compound & space group & case & measured & functional & remark & cell volume per atom [Å^3/atom] \\
\hline
beta-Ge3N4 & No. 176 & - & - & MACE-MPA-0 (machine-learned potential) & - & 13 \\
EuSrTi2O6 & I-42m & +1% biaxial strain in the (100) plane & - & PBEsol & - & 12 \\
Ti3VWC5 & R3m & - & - & PBE & - & 10 \\
AgAlO2 & No. 166 & - & AgAlO2 (P63/mmc): volume = 11.09 Å³/atom (diffraction) & PBE & - & 11 \\
InGaAlN3 & No. 156 & under biaxial strain of +0.75% in the (11-20) plane & - & PET-OMat-S (machine-learned potential) & - & 11 \\
AgBSi & P63/mmc & at 2.5 GPa & - & optB86b-vdW & - & 14 \\
MnFe2 & No. 12 & - & - & PBEsol & - & 10 \\
MnS & No. 166 & uniaxially strained by +1.6% along [0001] & unstrained MnS (F-43m): volume = 21.95 Å³/atom (diffraction) & MACE-MPA-0 (machine-learned potential) & - & 17 \\
LiCoPO4 & No. 148 & - & LiCoPO4 (Pnma): volume = 10.15 Å³/atom (298 K, diffraction) & PBE & not the ground state & 11 \\
Ag2AuSn & No. 156 & - & - & PBEsol & - & 19 \\
GeSi5 & No. 119 & under biaxial strain of -0.5% in the (110) plane & - & Tersoff (force field) & - & 20 \\
NiFe & No. 187 & - & NiFe (P4/mmm): volume = 11.49 Å³/atom (diffraction) & EAM (force field) & - & 11 \\
In2Ga2N3As & Pm & +1.5% uniaxial strain along [100] & - & PBE & - & 17 \\
NaRu3Si2 & No. 191 & - & - & PET-OMat-S (machine-learned potential) & - & 16 \\
PdCoGaAl & P4mm & - & - & PET-OMat-S (machine-learned potential) & - & 13 \\
CuIn2Al3O8 & No. 8 & - & - & SevenNet-l3i5 (machine-learned potential) & - & 11 \\
MgAg2In & Fm-3m & - & - & PBE & - & 19 \\
ordered Sn0.2Si0.8 & No. 166 & under biaxial strain of -1.2% in the (10-10) plane & - & GFN1-xTB (tight binding) & - & 23 \\
cubic Li3Bi & No. 225 & - & - & SCAN & - & 19 \\
TaNbN2 & P321 & - & - & PBE & - & 12 \\
thiogallate-type CdAl2S4 & - & - & volume = 22.82 Å³/atom (diffraction) & PBE & - & 23 \\
InGa2N2Sb & No. 44 & under biaxial strain of -2% in the (001) plane & - & PBEsol & - & 17 \\
Co & No. 229 & - & Co (Fm-3m): volume = 11.17 Å³/atom (diffraction) & EAM (force field) & - & 11 \\
LiBiTi2O6 & No. 146 & under biaxial strain of +2% in the (0001) plane & - & PBEsol & - & 12 \\